Formula & Space group & Case & measured & Functional & Remark & IP [eV] \\
\hline
ClCsO$_3$ & Pmn2$_1$ & (100) facet, 6.6 Å thick & - & PW91 & - & 6.04 \\
Al$_2$NP & P3m1 & (11$\bar{2}$0) facet, 5.2 Å thick & - & hybrid DFT (HSE06) & - & 5.91 \\
GaAs (gallium(III) arsenide) & - & (110) facet, 8.0 Å thick & ionisation energy 5.5 eV (zinc blende, single crystal, (110) face, cleaved in UHV) & HSE06@PBE & - & 5.32 \\
BN (boron nitride) & P$\bar{6}$m2 & 2D sheet, 2L & - & DFT (LDA) & doubtful & 6.20 \\
cubic zinc(II) sulfide & - & (110) facet, 7.6 Å thick & ionisation energy 7.5 eV ((110) face, photoemission) & DFT (PBE) & - & 6.06 \\
Ge$_2$O$_6$Sn & C2/c & (001) facet, 5.3 Å thick & - & DFT (PBEsol) & - & 6.93 \\
MgSe$_2$Zn & P6$_3$mc & (10$\bar{1}$0) facet, 10.8 Å thick & - & HSE06@PBE & - & 6.45 \\
chalcopyrite silver gallium diselenide & - & (110) facet, 6.4 Å thick & - & HSE06@PBE & - & 6.44 \\
Sb$_2$SeTe$_2$ & R3m & 2D sheet, 3L & - & PBE+D3 & doubtful & 4.19 \\
hexagonal trisodium bismuthide & P6$_3$/mmc & (0001) facet, 9.6 Å thick & - & DFT (PBEsol) & - & 2.86 \\
GaTaO$_4$ (gallium orthotantalate) & I4$_1$/amd & (110) facet, 9.1 Å thick & - & PW91 & - & 7.65 \\
NaSbO$_2$ (sodium metaantimonite) & C2/c & (001) facet, 8.7 Å thick & - & DFT (PBEsol) & - & 4.65 \\
1T-SnSe2 & P-3m1 & sheet, 2 layers & - & PBE+D3 & - & 5.93 \\
AlN (aluminium nitride) & - & (10$\bar{1}$0) facet, 16.2 Å thick & AlN (P63mc): ionisation energy 9.5 eV (air-exposed epitaxial film, unchanged after sputter and anneal, synchrotron ARUPS) & HSE06@PBE & - & 6.58 \\
GeO$_6$Se$_2$ & P2$_1$/c & (010) facet, 7.0 Å thick & - & DFT (r2SCAN) & - & 7.78 \\
Bi$_2$O$_2$Se (bismuth oxyselenide) & I4/mmm & (101) facet, 3.7 Å thick & Bi2O2Se (I4/mmm): ionisation energy 5.1 eV (n-type, valence band level) & DFT (PBEsol) & - & 4.94 \\
CdSeTeZn & P3m1 & (11$\bar{2}$0) facet, 6.4 Å thick & - & revPBE & - & 5.43 \\
altaite (lead(II) telluride) & - & (001) facet, 19.3 Å thick & PbTe (Fm-3m): ionisation energy 4.9 eV (photoemission threshold) & DFT (PBEsol) & - & 4.61 \\
gamma-cuprous iodide & F$\bar{4}$3m & (110) facet, 8.4 Å thick & CuI (F-43m): ionisation energy 5.2 eV & DFT (PBEsol) & - & 4.67 \\
CGe$_3$ & P3m1 & (11$\bar{2}$0) facet, 7.2 Å thick & - & vdW-DF-cx & - & 4.64 \\
BiRb$_3$ & P6$_3$/mmc & (0001) facet, 17.4 Å thick & - & DFT (r2SCAN) & - & 2.10 \\
AgSO$_3$F (silver(I) fluorosulfate) & C2/m & 2D sheet, 1L nanosheet & - & HSE06@PBE & - & 8.10 \\
AlSb (aluminium antimonide) & - & (110) facet, 8.7 Å thick & ionisation energy 5.15 eV (single crystal, (110) face, photoelectric threshold) & hybrid DFT (HSE06) & - & 5.31 \\
Bi$_2$Sb$_2$Se$_3$Te$_3$ & C2/m & 2D sheet, 1L nanosheet & - & r2SCAN+D4 & - & 5.44 \\
GaInN$_2$ & Cm & (010) facet, 6.7 Å thick & - & SCAN & - & 5.71 \\
HfO$_2$ (hafnium dioxide) & Pbca & (001) facet, 5.0 Å thick & - & HSE06@PBE & - & 8.52 \\
monoclinic InSe & C2/m & sheet, 1 layer & - & PBE+D3(BJ) & - & 5.44 \\
wolframite-type ScNbO4 & P2/c & (001) surface, 10.1 Å film & - & r2SCAN+rVV10 & - & 7.03 \\
GeSSb$_2$Te$_3$ & R3m & 2D sheet, 1L nanosheet & - & DFT (LDA) & doubtful & 5.36 \\
cesium hexaiodostannate(IV) double perovskite & - & (111) facet, 13.9 Å thick & Cs2SnI6 (Fm-3m): ionisation energy 5.94 eV (powder, 300 K, UPS) & DFT (PBE) & - & 5.72 \\
t-zirconium oxide & - & (100) facet, 3.6 Å thick & - & DFT (PBE) & - & 6.11 \\
CrGeTe$_3$ & - & point defect Al$_\text{Cr}$ in a sheet, 16.7% Al doping & - & DFT (PBEsol) & - & 4.99 \\